With PBEsol, we obtain for rhombohedral Cd₄HgTe₅ (R3m, rhombohedral) (pressurized to 8 GPa) a V/N of 29.8 Å3/atom. With LDA, we obtain for tetragonal Cd₂AgAlTe₄ (I4̄2m, tetragonal) a mh* (harmonic average over directions) of 0.214 mₑ. With optB88-vdW, we obtain for Mg2Zn3Se4Te (R3m) a calculated lowest direct bandgap of 0.519 eV. Calculations on orthorhombic Hf₂MoCN₂ (Imm2, orthorhombic) with HISS yield a density of states within about 0.2 eV of the Fermi energy of 0.274 states/eV per atom. With r²SCAN, we obtain for tetragonal CoTi (P4/mmm, tetragonal) (in the unit cell of CoMn) (remark: doubtful) a magnetization M of 0.54 μB per atom. Calculations on K2CuCl (Cmcm) with PBEsol yield a calculated band-gap energy of 0.00 eV. With r2SCAN+D3(BJ), we obtain for monoclinic Zr₂TiS₃H₃Br₃ (Cm, monoclinic) a CBM effective mass of 1.42 mₑ. Calculations on orthorhombic Mg₂SiO₄ (Cmc2₁, orthorhombic) (+2.4% biaxial strain parallel to (001)) with r²SCAN yield a V/N of 9.0 Å3/atom. Measurements on unstrained Mg2SiO4 (Pnma) find a volume of 10.37 Å³/atom (298 K, diffraction). Calculations on TeSe2 (C2/m) with LDA yield a V/N of 31.2 Å3/atom. Calculations on orthorhombic Mg₃HgO₄ (Pmmm, orthorhombic) with HSE06 yield a calculated band-gap energy of 1.24 eV. Calculations on wurtzite CdS (P6₃mc, hexagonal) with PBEsol on HSE06 bands with spin–orbit coupling yield a mean mobility of electrons over crystal directions at room temperature of 387.0 cm² V⁻¹ s⁻¹, a basal-plane electron mobility at room temperature of 390.0 cm² V⁻¹ s⁻¹, a c-axis electron mobility at room temperature of 381.0 cm² V⁻¹ s⁻¹, a 300 K electron mobility averaged within the strain plane of 390.0 cm² V⁻¹ s⁻¹, a mobility of electrons along the normal to the strained plane at room temperature of 381.0 cm² V⁻¹ s⁻¹ and a p-type carrier mobility at room temperature (orientational average) of 23.75 cm² V⁻¹ s⁻¹. Experiment gives it an electron mobility of 0.035 m²/(V s), an electron mobility of 265 cm²/(V s) (in the basal plane, 295 K, drift mobility, time of flight), an electron mobility of 350 cm²/(V s) (hexagonal, 300 K) and a hole mobility of 50 cm²/(V s) (hexagonal, 300 K, highest reported). Calculations on tetragonal FeCuAl (P4/nmm, tetragonal) with optB88-vdW yield a density of states within about 0.2 eV of the Fermi energy of 0.449 states/eV per atom, a spin polarisation near the Fermi level of -8.07 % and a largest local spin magnetic moment μ_spin of 2.008 μB.